Ti2Si3C5 in P3m1 / MACE-MPA-0 (machine-learned potential) / average volume per atom 11.6 Å³ per atom
Ca3S2Se in P-3m1 / HLE16 / average high-frequency dielectric constant 4.410 / directionally averaged long-wavelength refractive index 2.100 / refractive index difference ne − no -0.003
MgScTi2N in P4/mmm / PET-MAD-S 1.6 (machine-learned potential) (remark: without LO-TO splitting) / highest-frequency Γ mode without LO–TO splitting 560 1/cm
NaLi2N in I-4m2 / WC / enthalpy of formation -0.30 eV per atom
rhombohedral MgCu2Se2 in R-3m / PET-OMAD-S (machine-learned potential) / average volume per atom 17.6 Å³ per atom
CsSrAs in P4/nmm / N12-SX / theoretical energy band gap 1.59 eV
orthorhombic Al5PAsSb3 in Imm2, under 1 GPa / PBEsol (remark: doubtful) / average high-frequency dielectric constant 10.89 / directionally averaged long-wavelength refractive index 3.300
monoclinic In2GaAlSe4 in C2, ε_biax = +1.5% in the (001) plane / PBEsol (remark: without LO-TO splitting) / highest-frequency Γ mode without LO–TO splitting 357 1/cm
3R-MoSSe in R3m / PET-OMat-S+D3(BJ) (machine-learned potential) (remark: without LO-TO splitting) / highest-frequency Γ mode without LO–TO splitting 437 1/cm [experiment: MoSSe (Janus 2H-type monolayer, P3m1): highest zone-centre phonon 441 cm⁻¹ (monolayer, 298 K, Raman)]
rhombohedral In4GaNSb4 in R3m / PBEsol / elastic stiffness c33 96.08 GPa / elastic stiffness c44 17.99 GPa / Hill-averaged Poisson ratio 0.364 / longitudinal wave velocity of the polycrystalline aggregate 3.386 km/s / shear sound speed (polycrystalline) 1.566 km/s / θD from the mean sound velocity 170.4 K
tetragonal AgAu3Al4 in I4mm / optB88-vdW / DOS near EF (about ±0.4 eV) 0.274 states/eV per atom
rhombohedral V3Fe5 in R32 / r2SCAN+rVV10 (remark: doubtful) / average volume per atom 12.1 Å³ per atom
alpha-Zn2V2O7 in C2/c, +1% biaxial strain in the (001) plane / r2SCAN0 / theoretical energy band gap 5.11 eV
tetragonal SrAu2ZnGa in I-4m2 / HSE12s / theoretical energy band gap 0.00 eV
Mo / r2SCAN / electron-phonon coupling parameter 0.419 / electron mean free path at 300 K 13.28 nm [experiment: electron–phonon coupling constant 0.41 (bcc, by McMillan's formula, from McMillan equation with mu* = 0.13)]
LiIr in P-6m2 / HSE06 / DOS near EF (about ±0.2 eV) 0.440 states/eV per atom
tetragonal Ir2PdIn2Ga in I4mm / PET-OMAD-S (machine-learned potential) / average volume per atom 15.9 Å³ per atom
trigonal BaCoSiO6 in P312 / r2SCAN (remark: not the ground state) / average volume per atom 12.9 Å³ per atom
rhombohedral NaInSe2 in R3m / LDA / enthalpy of formation -0.79 eV per atom
rhombohedral ordered Sr0.5Ca0.5Br in R-3m, +3% uniaxial deformation along [1-100] / vdW-DF2 (remark: without LO-TO splitting) / highest-frequency Γ mode without LO–TO splitting 146 1/cm
InAl2BP4 in R3m / PBEsol / cell parameter a 3.765 Å / c-axis lattice parameter 37.78 Å / density 3.259 g/cm³ / average nearest-neighbor distance ⟨dNN⟩ 2.244 Å / shortest bond length from In to its first coordination sphere 2.445 Å / longest center-to-vertex distance in the In coordination polyhedron 2.525 Å
orthorhombic TaNb5As2P4 in Imm2, ε_biax = -3% in the (001) plane / r2SCAN (remark: without LO-TO splitting) / highest-frequency Γ mode without LO–TO splitting 401 1/cm
TaMo5 in Cmmm / TPSS / DOS near EF (about ±0.2 eV) 0.514 states/eV per atom
Sn5Si2C in P3m1 / mBEEF / DOS near EF (about ±0.2 eV) 0.157 states/eV per atom
tetragonal MgZr2Si in P4/mmm / HSE06 / θD from the mean sound velocity 390.2 K
monoclinic Hg3Zn3S4Te2 in Cm / r2SCAN+D3(BJ) / electron effective mass 0.08 m_0
tetragonal MgB2GeN4 in I-42m / AFQMC / crystal binding energy relative to isolated atoms 5.206 eV per atom
cubic Mn7Pd in Im-3m / LDA / DOS near EF (about ±0.2 eV) 1.760 states/eV per atom / spin polarization near the Fermi level -43.12 % / maximum atom-resolved spin moment 3.475 μB
trigonal ordered In0.5Ga0.5N in P3m1, -2% uniaxial deformation along [0001] / r2SCAN-L / strain energy 3.559 meV per atom / uniaxial stress (tension positive) -5.065 GPa
half-Heusler LaPdBi / HSE06 (remark: doubtful: it includes the strain energy of another functional's geometry) / enthalpy of formation -1.25 eV per atom
tetragonal Nb3Zn2 in I4/mmm, in the unit cell of Nb3Au2 / optB88-vdW / theoretical energy band gap 0.00 eV
trigonal Tl2AgIrCl6 in P-3m1 / r2SCAN / average volume per atom 28.0 Å³ per atom